Calculated properties

rhombohedral Hf2Zr2CN3 [R-3m], neutral C vacancy defect (VC), 32-atom cell by r²SCAN => mean density of states in a window of roughly ±0.4 eV centred on E_F 0.281 states/eV per atom
wurtzite gallium(III) nitride, Sn substitutional on Ga (SnGa), 1 in 18 by PBEsol => lattice parameter a 3.210 Å, unit-cell parameter c 5.243 Å, ⟨d⟩ from the doped site to its 4 NNs 2.086 Å, ΔV/V (per-atom volumes) 2.740 %
monoclinic manganese thiophosphate [C2/m] by r2SCAN+rVV10 (remark: not the ground state) => total magnetic moment per atom 1.00 μB/atom
orpiment (diarsenic trisulfide) [P21/c], sheet, 1 layer by rev-vdW-DF2 => ionization potential (IP) 5.95 eV
Au2Al, (110) film, about 9 Å thick by PBE => workfunction 4.69 eV
1T-tin(IV) selenide [P-3m1], sheet, 2 layers by HSEsol => conduction band minimum below the vacuum level 5.28 eV [experimental value: SnSe2 (P-3m1): electron affinity = 5.18 eV (n-type)]
Au [Fm-3m], (111) surface, 7.1 Å film by PBEsol+D3 => theoretical energy gap 0.00 eV [experimental value: bulk Au (Fm-3m): band gap = 0 eV (a metal, no gap)]
tetragonal sodium lanthanum disulfide [I41/amd], (110) surface plane, 6.1 Å film by PBE => ionization potential (IP) 4.06 eV
TaNbMoP3 [R3], Te substituting for P, 1 in 12 by PBEsol => lattice parameter a 5.705 Å, unit-cell parameter c 9.880 Å, ⟨d⟩ from the doped site to its 6 NNs 2.639 Å, ΔV/V (per-atom volumes) 2.959 %
tetragonal TiMo5 [P4/mmm], (101) surface plane, 6.0 Å film by LDA => theoretical energy gap 0.00 eV
Cs2PbSnI5Cl [Pmmm] by PBE => average bond length from I to its 2 closest atoms 3.153 Å
cubic Si4Ge3C [P-43m] by PET-OMat-S (machine-learned potential) => formation energy from the elements 0.20 eV atom⁻¹
strontianite (strontium carbonate), (001) surface plane, 12.7 Å film by PBE => ionization potential (IP) 4.47 eV
trigonal InGaBP3 [P3m1] by r²SCAN => theoretical lowest direct band-gap energy E_dir 0.413 eV
monoclinic BiSb3Se3Te3 [Cm], neutral Sb vacancy defect (VSb) (site 3 of 3), 30-atom cell, from the pure elements by rev-vdW-DF2 => formation energy 2.24 eV
trigonal AlBN2 [P3m1], (11-20) surface plane, 12.8 Å film by HSE06@PBE => ionization potential (IP) 5.32 eV
PtSn2, (111) film, about 11 Å thick, with Ag for the outermost Sn by PBEsol => workfunction 4.39 eV
rhombohedral ordered Na0.5Li0.5Cl [R-3m], (11-20) surface plane, 9.4 Å film by PBE+D3(BJ) => theoretical lowest direct band-gap energy E_dir 4.608 eV
tetragonal Hf3Ge2 [P4/mbm], (100) surface plane, 10.6 Å film by LDA => theoretical energy gap 0.00 eV [experimental value: bulk Hf3Ge2 (P4/mbm): band gap = 0 eV (metallic, no gap)]
orthorhombic ordered Sn0.75Ge0.25O2 [Immm], Sb substitutional on Sn (SbSn) (site 1 of 2), 1 in 6 by PBEsol => lattice parameter a 6.315 Å, cell length b 6.674 Å, unit-cell parameter c 6.660 Å, ⟨d⟩ from the doped site to its 6 NNs 2.046 Å, ΔV/V (per-atom volumes) 1.592 %
zinc blende aluminium nitride by PBE => B_0 192 GPa [experimental value: AlN (wurtzite, P63mc): bulk modulus = 210 GPa (300 K, adiabatic, derived from single-crystal stiffnesses)]
NbVN2 [P-6m2], (11-20) surface, 8.6 Å film by PBE => surface energy σ 2.78 J/m^2
cadmium(II) chloride, neutral Cd vacancy defect (VCd) in a sheet, under +0.8% of biaxial strain in its plane, 36-atom cell by PBEsol => vertical height h between the lowest and highest atoms 2.929 Å, average outward displacement of the defect's nearest neighbors 0.152 Å, maximum host-atom displacement 0.159 Å
trigonal Ge3Si2C [P3m1], neutral Ge vacancy defect (VGe) (next to 3 Ge and 1 Si), 24-atom cell, from the pure elements by LDA => formation energy 1.41 eV
HfZrO3Te, neutral O vacancy defect (VO) (site 3 of 3) in a sheet, 24-atom cell, from the pure elements by MACE-MPA-0+D3(BJ) (machine-learned potential) => formation energy 7.10 eV
trigonal FeNiSe2 [P-3m1] by PBEsol => Debye temperature (elastic) 324.4 K
rhombohedral HfZr2Se6 [R-3], sheet, 1 layer by PBE+D3(BJ) => theoretical lowest direct band-gap energy E_dir 1.188 eV
monoclinic WTiMoS6 [Cm], sheet, 1 layer by PBE+D3(BJ) => ionization potential (IP) 6.07 eV
orthorhombic PtSi [Pnma], (001) surface, 6.0 Å film by PBEsol => workfunction 4.77 eV [experimental value: PtSi (Pnma): work function = 4.97 eV]
hexagonal Ba3SrH6N2Se12 [P-6] by PBE+D3(BJ) (remark: doubtful: it includes the strain energy of another functional's geometry) => formation energy from the elements -0.48 eV atom⁻¹
β-TaNO [P21/c], neutral N vacancy defect (VN), 24-atom cell, from the pure elements by SevenNet-l3i5 (machine-learned potential) => formation energy 3.09 eV
In6P4SbAs [C222] by r2SCAN+D4 => theoretical energy gap 0.47 eV